formula & symmetry & case & method & remark & result & measured \\
\hline
α-PbO2 & Pbcn & neutral H interstitial, 24-atom cell, Pb-rich & GGA-PBE & doubtful: it includes the strain energy of another functional's geometry & E_form -1.24 eV & - \\
(001) cubic TaC surface & - & 11.1 Å slab & WC & doubtful: it includes the strain energy of another functional's geometry & surface formation energy 1.81 J/m2 & TaC (phase not stated): mean surface energy = 1.29 J/m² (1373 K) \\
HgZnS2 & P3m1 & Ga substituting for Hg (site 3 of 3), 1 in 9 & revPBE+D3(BJ) & doubtful: it includes the strain energy of another functional's geometry & ΔE_sub -0.79 eV & - \\
zinc-blende SiGe & F-43m & (110) surface, 13.8 Å film, hydrogen-capped & GGA-PBEsol & - & centre-to-centre vertical distance between the film's highest and lowest atoms other than hydrogen 11.73 angstrom; minimum pair distance r_min (H atoms omitted) 2.390 angstrom & - \\
BiAsF10 & P4/m, no. 83 & - & PET-MAD-S 1.6 (machine-learned potential) & doubtful: it includes the strain energy of another functional's geometry & heat of formation -2.02 eV atom⁻¹ & - \\
(010) MoTi3N2 surface & Imm2, no. 44 & 8.3 Å slab & optB86b-vdW & - & work function 3.79 eV & - \\
Cu2GaAlO4 & P-3m1 & - & GGA-PBEsol & - & a-axis lattice constant 2.911 angstrom; c-axis lattice parameter 11.37 angstrom & - \\
Si2CO6 & C2, no. 5 & B replacing C (B_C), 25% B doping & HSE06+D3(BJ)-ATM & - & calculated largest gap near E_F 7.181 eV; calculated energy gap between occupied and unoccupied states 0.749 eV; total spin magnetic moment of the cell 1 μB; maximum local spin moment 0.229 μB & - \\
(001) Ag surface & - & 8.0 Å slab & GGA-PBE & doubtful: it includes the strain energy of another functional's geometry & surface formation energy 0.77 J/m2 & Ag (Fm-3m): mean surface energy = 1.1 J/m² (solid-vapour, at the melting point) \\
defect chalcopyrite HgGa2S4 & I-4 & - & HSE06@PBE & - & calculated largest gap near E_F 2.624 eV; calculated energy gap between occupied and unoccupied states 2.624 eV & band gap = 2.84 eV \\
beta-TaNO & - & - & GGA-PBEsol & - & shortest interatomic distance d_min 2.009 angstrom & - \\
ordered Na4Sn0.5Ge0.5O3 & P1, no. 1 & - & SevenNet-0 (machine-learned potential) & - & VRH shear modulus G 16.89 GPa; E_Hill 42.92 GPa; ω_max(Γ) of the simulation cell 577.2 cm^-1; mixing energy relative to Na4SnO3 and Na4GeO3 in the P1 structure 2.017 meV/atom; ν_H 0.270; longitudinal wave velocity of the polycrystalline aggregate 4.254 km/s & - \\
MnCdCl4 & P2/m, no. 10 & freestanding sheet, 1 ML & DFT-LDA & doubtful: it includes the strain energy of another functional's geometry & heat of formation -1.08 eV atom⁻¹ & - \\
CaB6 & Pm-3m, no. 221 & - & MACE-MPA-0 (machine-learned potential) & - & volume per atom 10.1 Å³/atom & volume = 10.21 Å³/atom (diffraction) \\
ordered Hf0.75Ti0.25SSe & P3m1, no. 156 & neutral Se vacancy (V_Se) (site 1 of 4), 48-atom supercell & PBE+D3(BJ) & doubtful: the moment doesn't fit the electron count, so bands are partly filled on this k-mesh & total spin magnetic moment of the cell 1.223 μB; maximum local spin moment 0.105 μB & - \\
GeBiScTe4 & - & neutral Sc vacancy in a sheet, 28-atom cell & WC & doubtful: the cell, or its vacuum, may be too small for this result & conduction band minimum below the vacuum level 5.31 eV & - \\
(001) Cu5Ni2 surface & C2/m, no. 12 & 14.9 Å slab & EAM (force field) & - & surface formation energy 2.50 J/m2 & - \\
(10-10) Mo2Nb surface & P-3m1, no. 164 & 3.9 Å slab & r2SCAN meta-GGA & - & ⟨d_NN⟩ 2.453 angstrom; z_max − z_min of the slab's atomic positions 2.214 angstrom; shortest interatomic distance d_min 2.319 angstrom & - \\
Ta3HfC4 & Pm-3m, no. 221 & N replacing C (N_C) (next to 6 Ta), 1 in every 16 substituted & DFT-LDA & - & N(E) within ~0.4 eV of E_F 0.302 states/eV per atom & - \\
NaH6TeO6F & R3, no. 146 & neutral interstitial H (H_i), 30-atom supercell, referenced to the pure elements & PBE+D4 & doubtful: it includes the strain energy of another functional's geometry & E_form -0.63 eV & - \\
SnMgO3 & R32, no. 155 & - & GGA-PBEsol & - & calculated bandgap 2.27 eV & SnMgO3 (phase not stated): optical gap = 3.38 eV (film, direct allowed, spray-deposited from 1:1 Mg:Sn solution, annealed at 500 C, Tauc plot) \\
SnGe3 & P-3m1 & (10-10) surface, 14.4 Å film, hydrogen-capped & r2SCAN meta-GGA & - & conduction band minimum below the vacuum level 3.94 eV & - \\
ReMoS3Se & Pm, no. 6 & freestanding sheet, 1 ML & DFT-LDA & doubtful: it includes the strain energy of another functional's geometry & heat of formation -0.67 eV atom⁻¹ & - \\
ordered Ge1.5SnSi0.5N4 & Pm, no. 6 & - & PET-MAD-S 1.6 (machine-learned potential) & - & bulk modulus B_0 137 GPa & - \\
(100) ordered ZrSi0.5Ge0.5 surface & Pmn2_1, no. 31 & 5.7 Å slab & DFT-LDA & - & N(E) within ~0.2 eV of E_F 0.419 states/eV per atom & - \\
In3Se2S & Cm & sheet, 2 layers & PBE+D3 & - & VBM depth below vacuum 5.74 eV & - \\
ordered W0.5Mo0.5Se1.5Te0.5 & P3m1, no. 156 & Nb replacing W (Nb_W), 1 in every 4 substituted & PBE+D3(BJ) & - & ΔE_sub -0.82 eV & - \\
(10-10) WV2C3 surface & P-62c, no. 190 & 4.3 Å slab & r2SCAN meta-GGA & doubtful: it includes the strain energy of another functional's geometry & surface formation energy 3.26 J/m2 & - \\
CuInSSe & P3m1 & (11-20) surface, 8.0 Å film & GGA-PBEsol & - & ⟨d_NN⟩ 2.375 angstrom; z_max − z_min of the slab's atomic positions 6.880 angstrom; shortest interatomic distance d_min 2.335 angstrom & - \\
monoclinic InSe & C2/m, no. 12 & freestanding sheet, 3-layer slab & DFT-LDA & - & energy of cleavage 0.39 J/m2 & - \\
ordered Mo3Ga0.5Al0.5 & Pm-3, no. 200 & neutral Al on the Ga site (Al_Ga), 32-atom supercell, referenced to the pure elements & DFT-LDA & doubtful: it includes the strain energy of another functional's geometry & E_form -0.24 eV & - \\
TiCrCo4 & F-43m & neutral Co-on-Ti antisite, 24-atom cell & GGA-PBE & - & mean radial displacement of the defect's first coordination shell (positive outward) -0.033 angstrom; largest displacement of a host atom 0.083 angstrom & - \\